Computed values

Q: What does DFT (r2SCAN) give for SbInO$_{3}$ (Pna2$_{1}$, No. 33)?
A: The volume per atom is 13.8 Å³ per atom.

Task: estimate the PET-OMAD-S (machine-learned potential) result for BaHSI (P6$_{3}$mc, No. 186).
Answer: volume per atom 32.5 Å³ per atom

Task: estimate the PET-OMat-S (machine-learned potential) result for ZnSiN$_{2}$ (R3m, No. 160) (at a pressure of 3 GPa).
Answer: volume per atom 10.6 Å³ per atom

Q: What does EAM (force field) give for Ta5Mo2 (R-3m)?
A: The volume per atom is 17.3 Å³ per atom.

Q: What does SevenNet-0 (machine-learned potential) give for LaYIr$_{4}$ (F$\bar{4}$3m, No. 216)?
A: The volume per atom is 18.9 Å³ per atom.

When ScCuO2 (P63/mmc) is measured, the volume is 12.77 Å³/atom (50 K, diffraction).
Task: estimate the MACE-MPA-0 (machine-learned potential) result for ScCuO$_{2}$ (P$\bar{4}$2$_{1}$m, No. 113).
Answer: volume per atom 11.3 Å³ per atom

Task: estimate the DFT (r2SCAN) result for HfRhPtMg (I$\bar{4}$m2, No. 119).
Answer: volume per atom 16.3 Å³ per atom

Task: estimate the DFT (PBEsol) result for Ge$_{8}$SiC (Imm2, No. 44).
Answer: volume per atom 20.1 Å³ per atom

As measured, unstrained GeO2 (P3121) has a volume of 13.54 Å³/atom (298 K, diffraction).
Q: What does DFT (PBEsol) give for alpha-quartz GeO$_{2}$ (uniaxial [1$\bar{1}$00] strain of +0.8%)?
A: The volume per atom is 13.7 Å³ per atom.

Q: What does r2SCAN+D3(BJ)-ATM give for V$_{4}$ZnC$_{2}$P (P$\bar{6}$m2, No. 187)?
A: The volume per atom is 11.4 Å³ per atom.

Task: estimate the r2SCAN+D3(BJ) result for SbAsS$_{2}$F$_{2}$ (Pmn2$_{1}$, No. 31).
Answer: volume per atom 17.6 Å³ per atom

Q: What does r2SCAN+rVV10 give for BaCaNi (P2$_{1}$/m, No. 11) (uniaxial [100] strain of +1%)?
A: The volume per atom is 34.5 Å³ per atom.